DFT results

monoclinic AsNbP (space group #12), neutral antisite niobium on the phosphorus sublattice (NbP), calculated in a cell of 36 atoms by PBEsol => maximum host-atom displacement Δr_max 0.301 Å
BSb (space group F-43m), (110) surface, 7.4 Å film by vdW-DF-cx => calculated minimum vertical band gap 1.016 eV
luzonite-type InGa3P4 (space group P-43m) by PBE => average volume per atom 22 Å3/atom
Al2InGaTe3Se (space group Immm), (010) surface, 14.6 Å film by LDA (remark: doubtful: it includes the strain energy of another functional's geometry) => surface energy 0.4 J/m2
CoNiSi4 (space group C2/m), (100) surface, 6.2 Å film by PBE => WF 5.0 eV
orthorhombic NiPtW (space group #44) by PBE => electronic DOS in a window of about ±0.2 eV centered on the Fermi energy 0.582 states/eV per atom, average Fermi velocity 4.584 10⁵ m/s
tetragonal NbRu2Ta (space group #123) by MACE-MPA-0 (machine-learned potential) => formation energy -0.3 eV per atom
AlGaN2 (space group P3m1), (11-20) surface, 4.7 Å film by PBEsol => surface energy 2.2 J/m2
rhombohedral FOTi (space group #166), (0001) face, 11.5 Å thick layer by PBEsol => magnetic moment 0.3 μB per atom
GeBiSbSe4 (space group R3m), neutral Sb vacancy, 28-atom cell by rev-vdW-DF2 => avg. 1NN radial relaxation around the defect (+ outward, − inward) 0.005 Å, maximum host-atom displacement Δr_max 0.152 Å
monoclinic Cr3Fe2 (space group #12) by PET-OMat-S (machine-learned potential) => bulk elastic modulus 157 GPa
1T-SSeSn, sheet, number of layers: 4 by PBE+D3(BJ) (remark: doubtful) => E_vac − E_VBM 6.4 eV
monoclinic Al2GaLi3O6 (space group #12), (1 0 0) face, 4.3 Å thick layer by PBEsol => electron affinity 2.3 eV
hexagonal InS (space group #194), sheet, number of layers: 2 by PBE+D3(BJ) => calculated VBM–CBM gap 1.4 eV; vs observed: bulk InS (Pnnm): band gap = 1.9 eV (single crystal, 300 K, optical measurements)
Sr6GaN5 (space group P63/mcm) by HSE06@PBE (remark: doubtful) => calculated largest spacing between adjacent energy levels near the Fermi level 1.256 eV
tetragonal Al2Mg (space group #141), zinc-for-aluminum substitution (ZnAl), doped at 1 in 16, biaxially strained by +1.5% in the (001) plane by PET-OMAD-S (machine-learned potential) => substitutional energy -0.2 eV
trigonal MoS2Se2W (space group #156) by B3LYP => calculated largest spacing between adjacent energy levels near the Fermi level 1.661 eV, calculated electronic gap between occupied and empty levels 1.661 eV; vs observed: MoS2Se2W (alloy, P63/mmc): optical gap = 1.74 eV (nanostructure, UV-Vis absorbance)
BaNCSI (space group P21/m) by revPBE (remark: doubtful: it includes the strain energy of another functional's geometry) => formation energy -0.8 eV per atom
tetragonal AlTi (space group #129), (1 0 0) face, 7.0 Å thick layer by PET-OMat-S (machine-learned potential) => surface energy 1.6 J/m2
hexagonal MoRu (space group #187), (11-20) face, 5.5 Å thick layer by SevenNet-0 (machine-learned potential) => surface energy 2.9 J/m2
L10 FePt, (1 1 0) face, 9.5 Å thick layer by PBEsol => electronic DOS in a window of about ±0.2 eV centered on the Fermi energy 0.885 states/eV per atom, spin polarization P close to the Fermi level -49.67 %, largest local magnetic moment (spin contribution) 3.037 μB
ThRu2 (space group I41/amd), neutral Ru-on-Th antisite, under +1% of biaxial strain in the (001) plane, 24-atom cell by PBEsol => avg. 1NN radial relaxation around the defect (+ outward, − inward) -0.114 Å, maximum host-atom displacement Δr_max 0.218 Å
monoclinic Cd5SeTe4 (space group #8) by Stillinger-Weber (force field) => average volume per atom 33 Å3/atom
tetragonal Al2NiRu (space group #123), (1 1 0) face, 8.4 Å thick layer by PBEsol => electronic DOS in a window of about ±0.2 eV centered on the Fermi energy 0.545 states/eV per atom
orthorhombic Hf3O8Ti (space group #71), (0 1 0) face, 10.0 Å thick layer by PBEsol => E_vac − E_VBM 7.4 eV
Ni (space group Fm-3m), (311) surface, 5.2 Å film by LDA => ⟨d_NN⟩ 2.348 Å, film thickness t from the outermost nuclear positions 3.919 Å, separation of the closest pair of atoms 2.336 Å
trigonal Cd5O6Zn (space group #157) by LAK (remark: doubtful: it includes the strain energy of another functional's geometry) => formation energy -1.4 eV per atom
WHfTiVO8 (space group P2) by TPSS (remark: doubtful: it includes the strain energy of another functional's geometry) => formation energy -2.7 eV per atom
tetragonal KNi2Se2 (space group #139) by LDA (remark: doubtful: it includes the strain energy of another functional's geometry) => formation energy -0.6 eV per atom
In2STe, sheet by HSE06 => electron affinity 3.4 eV
B20 RuGe (space group P213), (001) surface, 12.0 Å film by PBE => WF 4.6 eV
tetragonal Co2Fe2NiRu (space group #107) by PBEsol => formation energy 0.1 eV per atom